[PBE+D3(BJ)] tetragonal LiH2N (I-4): total (electronic + ionic) dielectric constant = 6.2
[PBE+D3(BJ)] wurtzite MgO (P63mc): mean atomic volume = 11.8 Å^3/atom [lab value: MgO (Fm-3m): volume = 9.28 Å³/atom (77 K, diffraction)]
[TPSS] tetragonal HfTaGe2 (P4/mmm): heat of formation = -0.25 eV per atom
[PBEsol] tetragonal YAgTe2 (P-42_1m), +2% uniaxial strain along [110] (remark: without LO-TO splitting): highest phonon wavenumber at q = 0 (without LO–TO splitting) = 177 cm⁻¹
[r2SCAN] NaCo2TlO4 (C2/m): net spin moment = 0.76 μ_B/atom
[PBE0@PBE] rhombohedral LiInHf2O6 (R3): computed smallest direct gap = 6.656 eV
[PBE] skutterudite cobalt triantimonide, +1% uniaxial strain along [111]: mean atomic volume = 23.8 Å^3/atom [lab value: unstrained CoSb3 (Im-3): volume = 23.05 Å³/atom (diffraction)]
[PBEsol] C14 TiMn2, -1.5% uniaxial strain along [1-100]: mean atomic volume = 12.1 Å^3/atom [lab value: unstrained TiMn2 (P63/mmc): volume = 13.27 Å³/atom (diffraction)]
[r2SCAN] rhombohedral AuNiSeTe (R3m), at 12 GPa (remark: doubtful: the average over energy may be far from the value at the Fermi level itself, and can even change the other way): density of electronic states g(E) within roughly 0.2 eV on either side of the Fermi level = 0.485 states/eV per atom
[PBEsol] MgCd4Se2Te3 (I-4m2), -0.75% uniaxial strain along [110]: mean atomic volume = 31.2 Å^3/atom
[GW (G0W0 from PBE)] monoclinic BaTiO3 (barium titanate) (Pm), +1% biaxial strain in the (001) plane: computed Eg = 3.21 eV [lab value: BaTiO3 (P4mm): band gap = 3.3 eV (n-type)]
[HSE06] Rb2AuInBr6 (Fm-3m), on the lattice of Rb2AuInI6: computed Eg = 0.25 eV
[PET-MAD-S 1.6 (machine-learned potential)] tetragonal La2SbF2Cl (P4mm), on the lattice of La2AsF2Cl: C44 = 28.42 GPa
[r2SCAN] half-Heusler titanium cobalt antimonide, at 2 GPa: mean atomic volume = 16.5 Å^3/atom
[PBEsol] monoclinic GaInAl2N4 (P2/m): lowest zone-center optical phonon frequency (negative if imaginary) = 131.9 cm⁻¹
[HSE06] CuAu-ordered InGaP2 (P-4m2): computed Eg = 1.61 eV [lab value: InGaP2 (phase not stated): band gap = 1.8 eV]